1. AlP (P63mc, hexagonal): r²SCAN+rVV10 formation energy -0.73 eV/atom [observed: AlP (F-43m): formation enthalpy -39.3 kcal/mol (298 K)]
2. Mn2Rh4GaBi2 (Cmcm): DFT (r2SCAN) formation energy -0.29 eV/atom
3. BeGaAlGeN4 (Pc): DFT (r2SCAN) bulk modulus 203 GPa
4. Li2O (Fm-3m): an optimally tuned hybrid (PBE-based) computed excess of the least direct gap over the band gap, by the optimally tuned hybrid 0.54 eV, tuned share of exact exchange at short range 34.8 %, spread of the Wannier function that it's tuned on 0.93 Å²
5. KTa2Mo2Si8N16 (Amm2, orthorhombic), (100) facet: the study of adsorption in HSE06 (starting from r²SCAN's structures) adsorption energy of O by HSE06 3.07 eV
6. Co3Ir8Ge4 (P4/mmm): DFT (r2SCAN) bulk modulus 257 GPa
7. Be2SiC2 (P-4m2, tetragonal), pH: 7: a Pourbaix diagram (r²SCAN, with tabulated energies of ions and oxides) driving force to decompose in water at pH 7 and 0 V 2.21 eV per atom, share of its atoms other than O and H that dissolve or leave as gas at pH 7 and 0 V 40 %, volume of the solids with oxygen that it turns into at pH 7 and 0 V, over its own 1.9
8. Zr2Fe2GeSi (Pmma), (001) surface: DFT (r2SCAN) work function 2.85 eV
9. Sr3Bi8CdO24 (P-31m, trigonal): r²SCAN+rVV10 shear modulus 39 GPa, Young's modulus 103 GPa
10. TaPt5Si (P4/mmm): DFT (r2SCAN) density 18.09 g/cm³, cohesive energy 6.60 eV/atom, states at Fermi level 0.61 per eV per atom
11. Zn2Be2Se3S (C2, monoclinic): derived from a search for surface states (r²SCAN) (remark: may differ on a face or cut of like energy) share of the crystal's semilocal gap that the face keeps 96 %
12. cubic N2O4 (Im-3, cubic): r²SCAN+rVV10 magnetic moment 0.00 μB/atom
13. V6WRu (I4/mmm, tetragonal), (314) facet: DFT (r2SCAN) work function 4.02 eV
14. CsPdCu4AuP2 (P4/mmm, tetragonal): DFT (r2SCAN) bulk modulus 51 GPa
15. ordered InAs0.25P0.75 (P-43m, cubic): G0W0@r²SCAN (with r²SCAN's spin-orbit coupling added) computed least direct gap by G0W0 with spin-orbit coupling 1.09 eV, computed excess of the least direct gap over the band gap by G0W0 with spin-orbit coupling 0.00 eV
16. Gd3Ni2B2N3 (I4/mmm, tetragonal): DFT (r2SCAN) (remark: the magnetic order is undecided) magnetic moment 0.70 μB/atom
17. Na2Li2Ru7Ga2Al6 (Cmcm, orthorhombic): r²SCAN+rVV10 computed band gap 0.00 eV
18. Na2CoCuAl4Si2 (I4/mmm, tetragonal): DFT (r2SCAN) formation energy -0.18 eV/atom
19. LiInHfZrS6 (C2, monoclinic), (131) facet: r²SCAN+rVV10 surface energy 0.59 J/m2
20. HgAl2F6 (Fd-3m, cubic): hybrid DFT (HSE06) computed band gap 4.97 eV
21. Ag2Hg2SiSe3S2 (Cc): G0W0 with spin-orbit coupling computed band gap 1.05 eV
22. Al4HfS8 (P2/m, monoclinic): r²SCAN+D4 formation energy -1.30 eV/atom
23. BaLaYSnOS (P4/nmm, tetragonal): r²SCAN+rVV10 volume 26.9 Å³/atom
24. NaDyTi2O6 (Pmn21, orthorhombic): DFT (r2SCAN) density 5.72 g/cm³, energy above competing phases 28 meV/atom